When ordered Hf$_{0.75}$Ti$_{0.25}$O$_{2}$ [No. 12] (-2.4% biaxial strain in the (001) plane) is calculated with PBEsol, the volume is 11.7 Å³/atom.
When MgCd2S3 [P-3m1] (+1.5% biaxial strain in the (0001) plane) is calculated with LDA, the volume is 18.8 Å³/atom.
When VCoGe [No. 194] (-2.4% biaxial strain in the (0001) plane) is calculated with PBEsol, the volume is 11.8 Å³/atom.
When AgSbS [No. 12] is calculated with PBEsol, the volume is 22.7 Å³/atom.
When BaN2 (C2/c) is measured, the volume is 18.37 Å³/atom (295 K, diffraction). When BaN$_{2}$ [No. 15] is calculated with HSE06, the volume is 18.5 Å³/atom.
When Hf$_{3}$Zn [No. 123] is calculated with PET-OMat-S (machine-learned potential), the volume is 20.4 Å³/atom.
We ran r²SCAN+SOC on Ir5Ni [P4/mmm] (+2% biaxial strain in the (110) plane) and found that its volume is 14.0 Å³/atom.
When MgBeSn$_{2}$As$_{4}$ [No. 82] is calculated with HSE06, the volume is 24.7 Å³/atom.